At the rev-vdW-DF2 level, monoclinic C26H10F4S4 [P21/c] (at 2 GPa) (remark: doubtful: the cell isn't fully relaxed) shows a volume per atom of 10.2 Å^3/atom. When C26H10F4S4 (P21/c) at ambient pressure is measured, the volume is 11.46 Å³/atom (113 K, diffraction).
According to r²SCAN, gamma′-Ni3Al [Pm-3m] (+2% biaxial strain in the (001) plane) has a volume per atom of 11.1 Å^3/atom.
According to r²SCAN, tetragonal AlCrRh4Ga2 [P4/mmm] (at 9 GPa) has a volume per atom of 13.0 Å^3/atom.
At the SOGGA level, monoclinic Ni3S [C2/m] (at 10 GPa) shows a volume per atom of 10.8 Å^3/atom.
According to DFT-LDA, tetragonal ordered In0.875Ga0.125Sb [P-4m2] (-1.6% uniaxial strain along [110]) has a volume per atom of 32.9 Å^3/atom.
According to HSE06+D3, face-centered cubic Ar (at 3 GPa) has a volume per atom of 28.7 Å^3/atom.
According to GGA-PBEsol, rhombohedral Co3GaVSe8 [R3m] has a volume per atom of 18.5 Å^3/atom.
At the GGA-PBEsol level, monoclinic RbCaVI2Cl4 [C2] (spins alternating (010) planes) shows a volume per atom of 33.2 Å^3/atom.
At the r²SCAN level, orthorhombic In7N2PAs4 [Imm2] (at 3 GPa) shows a volume per atom of 22.9 Å^3/atom.
At the OFR2 level, TaIr3 [R-3m] shows a volume per atom of 14.7 Å^3/atom. Experimentally, TaIr3 (Pm-3m) has a volume of 14.67 Å³/atom (diffraction).
According to PET-OMat-S (machine-learned potential), hexagonal Ba5Ga5Sn [P-6m2] has a volume per atom of 32.0 Å^3/atom.
According to PET-OMat-S (machine-learned potential), tetragonal ordered Zr0.5Ti0.5Co [P4/mmm] (P4/mmm order with 67% unlike pairs) has a volume per atom of 14.8 Å^3/atom.
According to WC, HfSc2Cu [P4/mmm] has a volume per atom of 19.4 Å^3/atom.
At the HSE level, hexagonal Hf3Ti3CoSb2 [P-62m] shows a volume per atom of 18.8 Å^3/atom.
At the GGA-PBEsol level, Ga2AlSb3 [F222] shows a volume per atom of 22.9 Å^3/atom.
At the MACE-MPA-0+D3(BJ) (machine-learned potential) level, rhombohedral MgCd4S3Te2 [R3m] (+1.5% uniaxial strain along [0001]) shows a volume per atom of 28.9 Å^3/atom.